[rigid-ion Morse (force field)] GeSi3O8 (space group C2), biaxially strained by -2.25% in the (001) plane: volume per atom = 14 A^3/atom
[PBE+D3(BJ)] Ag4ClI3 (space group P3m1), +2% strain applied along the [11-20] axis: volume per atom = 29 A^3/atom
[PBE+D3(BJ)] CdSn2ZnO4 (space group P4mm): volume per atom = 15 A^3/atom
[LDA] Fe (space group Fm-3m): volume per atom = 10 A^3/atom; vs measured: Fe (Im-3m): volume 11.64 Å³/atom (10 K, diffraction)
[PBEsol] InGe (space group I-4m2): volume per atom = 22 A^3/atom
[PBE] Ga2Al2N3As (space group P3m1), -2% uniaxial strain along [11-20]: volume per atom = 13 A^3/atom
[GFN1-xTB (tight binding)] wurtzite InN, -1.5% strain applied along the [0001] axis: volume per atom = 17 A^3/atom; vs measured: unstrained InN (P63mc): volume 15.39 Å³/atom (diffraction)
[TPSS] Pt3NiAl4 (space group R3): volume per atom = 14 A^3/atom
[PBEsol] Sn2GePb (space group Pmm2): volume per atom = 33 A^3/atom
[SCAN] rock-salt CaSe (space group Fm-3m): volume per atom = 26 A^3/atom
[PET-OMat-S+D3(BJ) (machine-learned potential)] W2Mo2SeS7 (space group Cm), biaxially strained by +2% in the (100) plane: volume per atom = 18 A^3/atom
[PBEsol] Pd2Co3 (space group R-3m), +1.6% biaxial strain in the (001) plane: volume per atom = 13 A^3/atom
[PBE] ScGaN2 (space group C2/m), biaxially strained by +3% in the (001) plane: volume per atom = 11 A^3/atom
[MACE-MPA-0 (machine-learned potential)] TiSiC2 (space group P3m1), P3m1 order with 38% unlike pairs: volume per atom = 12 A^3/atom
[PBE+D3(BJ)] WMoO4 (space group P-6m2): volume per atom = 12 A^3/atom
[PET-OMat-S (machine-learned potential)] CaPtGa (space group Pnma), -1% strain applied along the [100] axis: volume per atom = 20 A^3/atom; vs measured: unstrained CaPtGa (Pnma): volume 20.14 Å³/atom (diffraction)
[PBE] LiLaZrTiO6 (space group P2/m): volume per atom = 13 A^3/atom
[SevenNet-0 (machine-learned potential)] TaInSe2 (space group P-6m2): volume per atom = 24 A^3/atom
[PW91] Pb2Ge3Si3 (space group Cm): volume per atom = 27 A^3/atom
[PET-OMat-S (machine-learned potential)] FeCo2NiB2 (space group Fmm2), biaxially strained by -2% in the (100) plane: volume per atom = 9 A^3/atom
[PET-MAD-S 1.6 (machine-learned potential)] InAuSb2 (space group P-4m2) (remark: doubtful: it relaxed to a cell whose proportions differ from the given one's by over 8%): volume per atom = 32 A^3/atom
[PBEsol] AgBPb (space group P63/mmc): volume per atom = 19 A^3/atom
[PBE+U] Li4Co3NiO8 (space group R-3m): volume per atom = 8 A^3/atom
[vdW-DF-C09] wurtzite CdSe, biaxially strained by +1.5% in the (0001) plane: volume per atom = 28 A^3/atom; vs measured: unstrained CdSe (P63mc): volume 28.05 Å³/atom (diffraction)